Calculated properties

NbK2Br2I4 (space group C2/m) | PBEsol | enthalpy of formation: -1.19 eV per atom
NiNb2 (space group I4/mcm) | r²SCAN | a: 6.203 Å | lattice parameter c: 4.859 Å
Ir2TiScLa(100) slab (space group I-4m2), 8.5 Å slab | vdW-DF (remark: doubtful: it includes the strain energy of another functional's geometry) | surface energy γ: 1.48 J/m2
Ga2Rh4La3 (space group C2/m) | PET-OMat-S (machine-learned potential) | mean atomic volume: 21.5 Å^3/atom
Cd3Mg2STe4(100) slab (space group Imm2), 4.5 Å slab | PBEsol+D3(BJ) | E_vac − E_VBM: 5.76 eV
Ti2Pd3 (space group Cmcm) | PBEsol | mean atomic volume: 15.1 Å^3/atom [expt.: volume = 15.33 Å³/atom (diffraction)]
Mo5Hf5Ge6 (space group P321), V_Hf^0 defect (15-fold site), 32-atom cell, chemical potentials of the pure elements | HSE06 (remark: doubtful: it includes the strain energy of another functional's geometry) | E_form: 2.67 eV
inverse spinel CuGa2O4 (space group Imma), Al substituting for Ga (4-fold site), 1 in 8 | r²SCAN | calculated max. energy gap near EF: 0.669 eV | calculated gap between the highest occupied and lowest unoccupied levels: 0.669 eV [expt.: CuGa2O4 (amorphous): optical gap = 3.59 eV (film, as-deposited by RF sputtering, not crystallized, Tauc plot)]
Ti5Si (space group R32), V_Si^0 defect, supercell size: 24 atoms | r2SCAN-L | density of states within about 0.4 eV of the Fermi energy: 1.095 states/eV per atom
beta-H2CoO2, free-standing 2D crystal, 2 monolayers | r²SCAN | magnetic moment: 0.60 μB per atom
PbO2 (space group Pnma) | r²SCAN | mean atomic volume: 13.4 Å^3/atom [expt.: PbO2 (P42/mnm): volume = 13.88 Å³/atom (diffraction)]
AlRu2Ta3 (space group P4/mmm) | SevenNet-l3i5 (machine-learned potential) | Hill shear modulus: 30.59 GPa | E_VRH: 87.18 GPa | c11: 226.5 GPa | c12: 177.4 GPa | c13: 184.6 GPa | c33: 201.2 GPa
Pb2K2AsSb (space group P3m1) | HISS | calculated lowest direct band-gap energy E_dir: 0.890 eV | directionally averaged hole effective mass (harmonic mean): 0.376 mₑ
Pd2InAl, (110) film, about 9 Å thick, with Ga for the outermost Al | PBEsol (remark: doubtful) | density of states within about 0.2 eV of the Fermi energy: 0.352 states/eV per atom
PbClI (space group P3m1), free-standing 2D crystal, 4 monolayers | rev-vdW-DF2 | energy of cleavage: 0.19 J/m2
CdCu2Ca5 (space group I4/mcm), V_Cd^0 defect, 32-atom cell, chemical potentials of the pure elements | LDA (remark: doubtful: it includes the strain energy of another functional's geometry) | E_form: 1.62 eV
BeAg2SiSe4 (space group I-4), Co substituting for Ag (site 1 of 2), 1 in 10 | HSE06 (remark: doubtful: it includes the strain energy of another functional's geometry) | substitution energy: 0.11 eV
ZnNiGeO4 (space group Cmcm) | r2SCAN+rVV10 (remark: not the ground state) | largest local magnetic moment (spin contribution): 1.709 μ_B
WV3Ta2 (space group R-3m), neutral antisite vanadium on the tungsten sublattice, 24-atom cell, chemical potentials of the pure elements | PBEsol | E_form: 0.23 eV
In2Al16Cu9Ag9 (space group Cm), intermediate pair | r²SCAN | density of states within about 0.4 eV of the Fermi energy: 0.283 states/eV per atom | E_int of the pair (< 0 for attraction): -0.138 eV
ZnO2 (space group Pa-3), (001) surface, 7.3 Å film | r²SCAN | E_vac − E_VBM: 5.39 eV
AgCu7Sr2As4 (space group Pm), intermediate pair | SOGGA11 | density of states within about 0.4 eV of the Fermi energy: 0.237 states/eV per atom
Ni3Pt4Fe2 (space group C2/m), V_Ni^0 defect (next to 4 Fe and 8 Pt), supercell size: 36 atoms | PBEsol | density of states within about 0.4 eV of the Fermi energy: 1.054 states/eV per atom | spin polarisation in the vicinity of the Fermi level: -29.22 % | total magnetization of the cell: 35.72 μ_B | largest local magnetic moment (spin contribution): 3.070 μ_B
Mo6Nb5Ti (space group Immm), V_Mo^0 defect (next to 7 Nb and 1 Ti), supercell size: 24 atoms | PBEsol | density of states within about 0.4 eV of the Fermi energy: 0.936 states/eV per atom